formula & symmetry & system & theory & remark & result & experiment \\
\hline
molybdenum phosphide (MoP) & P6$_{3}$/mmc & P = 10 GPa & PBE & - & density of states within about 0.4 eV of the Fermi level 0.416 states/eV per atom & - \\
Al$_{6}$CoCu$_{4}$Ir & P2/m & - & PBEsol & - & energy of formation -0.28 eV/atom & - \\
Y$_{2}$ScAlO$_{6}$ & P-6m2 & -0.5% biaxial strain parallel to (0001) & PBEsol & - & lattice constant a 3.492 Å; lattice constant c 11.78 Å; density 4.617 g/cm³; mean distance to the nearest neighbour 2.005 Å; shortest distance from Sc to its first shell of neighbours 2.016 Å; longest distance from Sc to its first shell of neighbours 2.060 Å & - \\
manganese(II) telluride (MnTe) & P6$_{3}$/mmc & -2% axial strain in the [11-20] direction & MACE-MPA-0 (machine-learned potential) & not the ground state & volume 23.8 Å³/atom & unstrained MnTe (Fm-3m): volume = 26.73 Å³/atom (diffraction) \\
Janus SnSSe & P3m1 & +2.4% biaxial strain parallel to (0001) & PBEsol+D3(BJ) & - & volume 22.8 Å³/atom & - \\
SrCaHf2O6 & I-42m & - & LDA & - & volume 12.7 Å³/atom & - \\
ZnSnSSe & P4/mmm & - & PBE & - & energy of formation -0.36 eV/atom & - \\
fluorite-type silicon dioxide & Fm-3m & - & r2SCAN & - & calculated smallest direct gap 2.675 eV & SiO2 (P42/mnm): optical gap = 8.75 eV (single crystal, 290 K, optical absorption threshold) \\